{"compound": "AuGaCr4S8", "space_group": "F-43m", "method": "r2SCAN", "largest phonon frequency in the Brillouin zone [cm^-1]": 409, "average phonon frequency [cm^-1]": 243, "first-moment Debye temperature [K]": 466, "widest gap in the phonon density of states [cm^-1]": 0, "zero-point energy (ZPE) [meV atom⁻¹]": 45.2, "specific heat capacity at constant volume c_V (T = 298 K) [kJ/(kg K)]": 0.420}
{"compound": "rhombohedral BiNi₂FeO₆", "space_group": "R3", "method": "r2SCAN+U", "largest phonon frequency in the Brillouin zone [cm^-1]": 631, "zone-center wavenumber ν_LO of the highest longitudinal mode [cm^-1]": 612, "average phonon frequency [cm^-1]": 340, "first-moment Debye temperature [K]": 653, "widest gap in the phonon density of states [cm^-1]": 15, "zero-point energy (ZPE) [meV atom⁻¹]": 63.3}
{"compound": "monoclinic bismuth scandate", "method": "r2SCAN", "largest phonon frequency in the Brillouin zone [cm^-1]": 662, "average phonon frequency [cm^-1]": 307, "first-moment Debye temperature [K]": 588, "widest gap in the phonon density of states [cm^-1]": 30, "zero-point energy (ZPE) [meV atom⁻¹]": 57.0, "specific heat capacity at constant volume c_V (T = 298 K) [kJ/(kg K)]": 0.335}
{"compound": "cubic tricopper silicide", "space_group": "Pm3̄m", "method": "r2SCAN", "largest phonon frequency in the Brillouin zone [cm^-1]": 299, "average phonon frequency [cm^-1]": 185, "first-moment Debye temperature [K]": 355, "widest gap in the phonon density of states [cm^-1]": 0, "zero-point energy (ZPE) [meV atom⁻¹]": 34.4, "specific heat capacity at constant volume c_V (T = 298 K) [kJ/(kg K)]": 0.424}
{"compound": "orthorhombic ZnInAlO₄", "space_group": "Cmcm", "method": "r2SCAN", "largest phonon frequency in the Brillouin zone [cm^-1]": 865, "zone-center wavenumber ν_LO of the highest longitudinal mode [cm^-1]": 865, "average phonon frequency [cm^-1]": 383, "first-moment Debye temperature [K]": 735, "widest gap in the phonon density of states [cm^-1]": 0, "zero-point energy (ZPE) [meV atom⁻¹]": 71.3}
{"compound": "normal spinel magnesium orthotitanate", "method": "r2SCAN", "largest phonon frequency in the Brillouin zone [cm^-1]": 833, "zone-center wavenumber ν_LO of the highest longitudinal mode [cm^-1]": 833, "average phonon frequency [cm^-1]": 410, "first-moment Debye temperature [K]": 786, "widest gap in the phonon density of states [cm^-1]": 61, "zero-point energy (ZPE) [meV atom⁻¹]": 76.2}
{"compound": "triclinic BaSr₃Co₄O₁₂", "space_group": "P1", "method": "r2SCAN+U", "largest phonon frequency in the Brillouin zone [cm^-1]": 684, "average phonon frequency [cm^-1]": 347, "first-moment Debye temperature [K]": 665, "widest gap in the phonon density of states [cm^-1]": 0, "zero-point energy (ZPE) [meV atom⁻¹]": 64.5, "specific heat capacity at constant volume c_V (T = 298 K) [kJ/(kg K)]": 0.464}
{"compound": "orthorhombic indium(III) selenide", "space_group": "Imm2", "method": "r2SCAN+rVV10", "largest phonon frequency in the Brillouin zone [cm^-1]": 255, "zone-center wavenumber ν_LO of the highest longitudinal mode [cm^-1]": 255, "average phonon frequency [cm^-1]": 133, "first-moment Debye temperature [K]": 255, "widest gap in the phonon density of states [cm^-1]": 41, "zero-point energy (ZPE) [meV atom⁻¹]": 24.7}
{"compound": "monoclinic K₃Ca₂UTe₆", "space_group": "C2/m", "method": "r2SCAN+rVV10", "remark": "may be too low, without LO-TO splitting", "largest phonon frequency in the Brillouin zone [cm^-1]": 197}
{"compound": "double perovskite Ca2FeOsO6", "space_group": "P21/c", "method": "r2SCAN+U", "largest phonon frequency in the Brillouin zone [cm^-1]": 755, "average phonon frequency [cm^-1]": 339, "first-moment Debye temperature [K]": 650, "widest gap in the phonon density of states [cm^-1]": 64, "zero-point energy (ZPE) [meV atom⁻¹]": 63.0, "specific heat capacity at constant volume c_V (T = 298 K) [kJ/(kg K)]": 0.465}
{"compound": "triclinic K₂TiSi₆O₁₅", "space_group": "P1̄", "method": "r2SCAN", "largest phonon frequency in the Brillouin zone [cm^-1]": 1218, "zone-center wavenumber ν_LO of the highest longitudinal mode [cm^-1]": 1216}
{"compound": "trigonal AgScP₂Se₆", "space_group": "P3̄1c", "method": "r2SCAN+rVV10", "largest phonon frequency in the Brillouin zone [cm^-1]": 484, "average phonon frequency [cm^-1]": 183, "first-moment Debye temperature [K]": 351, "widest gap in the phonon density of states [cm^-1]": 108, "zero-point energy (ZPE) [meV atom⁻¹]": 34.0, "specific heat capacity at constant volume c_V (T = 298 K) [kJ/(kg K)]": 0.331}
{"compound": "cubic Ba₆ZrO₈", "space_group": "Fm3̄m", "method": "r2SCAN", "largest phonon frequency in the Brillouin zone [cm^-1]": 544, "average phonon frequency [cm^-1]": 211, "first-moment Debye temperature [K]": 404, "widest gap in the phonon density of states [cm^-1]": 70, "zero-point energy (ZPE) [meV atom⁻¹]": 39.2, "specific heat capacity at constant volume c_V (T = 298 K) [kJ/(kg K)]": 0.322}
{"compound": "YBCO (Ba2YCu3O7)", "method": "r2SCAN", "remark": "may be too low, without LO-TO splitting", "largest phonon frequency in the Brillouin zone [cm^-1]": 578}
{"compound": "NiAs-type PtSb", "method": "r2SCAN", "largest phonon frequency in the Brillouin zone [cm^-1]": 194, "average phonon frequency [cm^-1]": 106, "first-moment Debye temperature [K]": 203, "widest gap in the phonon density of states [cm^-1]": 0, "zero-point energy (ZPE) [meV atom⁻¹]": 19.6, "specific heat capacity at constant volume c_V (T = 298 K) [kJ/(kg K)]": 0.154}
{"compound": "orthorhombic Ag₂AlF₅", "space_group": "Immm", "method": "r2SCAN", "largest phonon frequency in the Brillouin zone [cm^-1]": 682, "zone-center wavenumber ν_LO of the highest longitudinal mode [cm^-1]": 682, "average phonon frequency [cm^-1]": 269, "first-moment Debye temperature [K]": 516, "widest gap in the phonon density of states [cm^-1]": 34, "zero-point energy (ZPE) [meV atom⁻¹]": 50.0}
{"compound": "monoclinic NaCrF₄", "space_group": "P2₁/c", "method": "r2SCAN+U", "largest phonon frequency in the Brillouin zone [cm^-1]": 666, "zone-center wavenumber ν_LO of the highest longitudinal mode [cm^-1]": 666, "average phonon frequency [cm^-1]": 296, "first-moment Debye temperature [K]": 567, "widest gap in the phonon density of states [cm^-1]": 20, "zero-point energy (ZPE) [meV atom⁻¹]": 55.0}
{"compound": "monoclinic strontium molybdate", "space_group": "P2₁/c", "method": "r2SCAN", "largest phonon frequency in the Brillouin zone [cm^-1]": 939, "zone-center wavenumber ν_LO of the highest longitudinal mode [cm^-1]": 938, "average phonon frequency [cm^-1]": 351, "first-moment Debye temperature [K]": 674, "widest gap in the phonon density of states [cm^-1]": 404, "zero-point energy (ZPE) [meV atom⁻¹]": 65.3, "experimental value": "SrMoO4 (I41/a): Debye temperature 373 K (calorimetric, relaxation calorimetry)"}
{"compound": "tetragonal Pd(BF₄)F", "space_group": "P4/n", "method": "r2SCAN", "largest phonon frequency in the Brillouin zone [cm^-1]": 1135, "zone-center wavenumber ν_LO of the highest longitudinal mode [cm^-1]": 1128, "average phonon frequency [cm^-1]": 392, "first-moment Debye temperature [K]": 753, "widest gap in the phonon density of states [cm^-1]": 207, "zero-point energy (ZPE) [meV atom⁻¹]": 73.0}
{"compound": "rhombohedral ScIn₂CrO₆", "space_group": "R3", "method": "r2SCAN+U", "largest phonon frequency in the Brillouin zone [cm^-1]": 674, "zone-center wavenumber ν_LO of the highest longitudinal mode [cm^-1]": 663, "average phonon frequency [cm^-1]": 357, "first-moment Debye temperature [K]": 685, "widest gap in the phonon density of states [cm^-1]": 35, "zero-point energy (ZPE) [meV atom⁻¹]": 66.4}
{"compound": "orthorhombic AgP₂O₆", "space_group": "Cmcm", "method": "r2SCAN", "largest phonon frequency in the Brillouin zone [cm^-1]": 1253, "zone-center wavenumber ν_LO of the highest longitudinal mode [cm^-1]": 1253, "average phonon frequency [cm^-1]": 500, "first-moment Debye temperature [K]": 959, "widest gap in the phonon density of states [cm^-1]": 117, "zero-point energy (ZPE) [meV atom⁻¹]": 92.9}
{"compound": "orthorhombic Mn₃Sn₂", "space_group": "Pnma", "method": "r2SCAN", "largest phonon frequency in the Brillouin zone [cm^-1]": 253, "average phonon frequency [cm^-1]": 148, "first-moment Debye temperature [K]": 284, "widest gap in the phonon density of states [cm^-1]": 0, "zero-point energy (ZPE) [meV atom⁻¹]": 27.6, "specific heat capacity at constant volume c_V (T = 298 K) [kJ/(kg K)]": 0.295}
{"compound": "monoclinic BaSr₂CaTe₄", "space_group": "P2/m", "method": "r2SCAN+rVV10", "largest phonon frequency in the Brillouin zone [cm^-1]": 185, "zone-center wavenumber ν_LO of the highest longitudinal mode [cm^-1]": 185, "average phonon frequency [cm^-1]": 98, "first-moment Debye temperature [K]": 189, "widest gap in the phonon density of states [cm^-1]": 0, "zero-point energy (ZPE) [meV atom⁻¹]": 18.3}
{"compound": "C12H6CdF2N2O4", "space_group": "C2/c", "method": "r2SCAN+rVV10", "largest phonon frequency in the Brillouin zone [cm^-1]": 3248}